crystal	space group	case	measured	method	remark	result
rutile-type calcium dichloride	-	3 GPa	CaCl2 (Pnnm) at ambient pressure: volume = 28.09 Å³/atom (diffraction)	r²SCAN	-	volume per atom 26.6 Å³ per atom
ScCl3 (scandium trichloride)	R-3	ε_biax = +3% in the (0001) plane	-	PET-OMat-S+D3(BJ) (machine-learned potential)	without LO-TO splitting	highest phonon wavenumber at q = 0 (without LO–TO splitting) 333 cm⁻¹
TaSiC2	P3m1	ε_biax = +0.75% in the (0001) plane	-	WC	-	DOS near EF (about ±0.2 eV) 0.209 states/eV per atom
TiGeO4	P-421m	on the lattice of SnGeO4	-	GGA-PBE	doubtful	ε∞ (isotropic average) 6.761; zero-frequency electronic refractive index (directional average) 2.600
zincblende copper monobromide	-	uniaxially strained by -0.8% along [110]	unstrained CuBr (F-43m): highest zone-centre phonon = 138 cm⁻¹ (single crystal, 80 K, Raman)	GFN1-xTB (tight binding)	without LO-TO splitting	highest phonon wavenumber at q = 0 (without LO–TO splitting) 170 cm⁻¹
CoPt3Si4	Pm	-	-	GGA-PBEsol	-	DOS near EF (about ±0.2 eV) 0.264 states/eV per atom
SrHfO3 (strontium hafnium oxide)	P4/mbm	-	SrHfO3 (orthorhombic perovskite, Pnma): density = 7.6 g/cm³	LDA	-	cell parameter a 5.660 angstrom; cell parameter along the c axis 4.104 angstrom; density 7.936 g/cc; average distance from each atom to its closest neighbor 2.155 angstrom
Ba2ZrSnO6	P4/mmm	-	-	GGA-PBEsol	-	elastic stiffness coefficient c33 308.4 GPa; elastic stiffness coefficient c44 88.88 GPa; Voigt-Reuss-Hill Poisson ratio ν_VRH 0.245; longitudinal wave speed cL in a polycrystal 6.530 km/s; vt (polycrystal) 3.793 km/s; ΘD (elastic) 515.9 K
Cu2SSe	P-6m2	-	-	r2SCAN+rVV10	without LO-TO splitting	highest phonon wavenumber at q = 0 (without LO–TO splitting) 231 cm⁻¹
TiWPtCu	P4mm	-	-	LAK	-	calculated band gap Eg 0.00 eV
CuPO2H2	C2/m	-	-	PBE+D4	-	ΔHf -0.70 eV per atom
Al2NP	R3m	ε_biax = +1.2% in the (0001) plane	-	GGA-PBEsol	without LO-TO splitting	highest phonon wavenumber at q = 0 (without LO–TO splitting) 640 cm⁻¹
1T-chromium diselenide	-	ε_biax = +1.5% in the (0001) plane	-	rev-vdW-DF2	-	out-of-plane strain normal to (0001) -1.235 %
potarite (PdHg)	P4/mmm	ε_biax = +1.5% in the (001) plane	-	PET-OMat-S (machine-learned potential)	-	strain energy Es 1.943 meV per atom; avg. in-plane stress (+ = tension) 1.075 GPa
TiW	Cmmm	ε_biax = -1% in the (001) plane	-	MACE-MPA-0 (machine-learned potential)	without LO-TO splitting	highest phonon wavenumber at q = 0 (without LO–TO splitting) 229 cm⁻¹
In3PSb2	I-4m2	(001) plane strained biaxially by +1.5%, remaining dimensions unchanged	-	GGA-PBE	-	average distance from each atom to its closest neighbor 2.777 angstrom; distance from indium to the closest atom in its first coordination shell 2.689 angstrom; distance from indium to the furthest atom in its first coordination sphere 2.865 angstrom
Sr2TiMnO6	Fm-3m	+5.4% shear strain between [001] and [110]	-	GGA-PBE	doubtful: the result may have an error that comes from the set-up or the analysis	conduction-band effective mass 0.53 m0
KAg2PS4	I-42m	ε_biax = +1% in the (100) plane	-	GGA-PBE	-	conduction-band effective mass 0.24 m0
omeiite (OsAs2)	Pnnm	-	-	r²SCAN	-	ΔHf -0.30 eV per atom
Cd2SSe	P3m1	uniaxially strained by +0.5% along [0001]	-	LDA	-	volume per atom 25.7 Å³ per atom
ZnSnO3 (zinc tin trioxide)	P2/c	-	-	GGA-PBEsol	doubtful: it includes the strain energy of another functional's geometry	ΔHf -1.49 eV per atom
Hf3TiAl2C2	P-3m1	ε_biax = -0.75% in the (0001) plane	-	GGA-PBEsol	-	volume per atom 15.5 Å³ per atom
ScIn2GaO6	R3	(0001) plane strained biaxially by +1.5%, remaining dimensions unchanged	-	GGA-PBE	-	calculated band gap Eg 2.15 eV
CrO3 (chromic anhydride)	Ama2	-	-	PBE+D3(BJ)	-	static dielectric constant ε0 6.6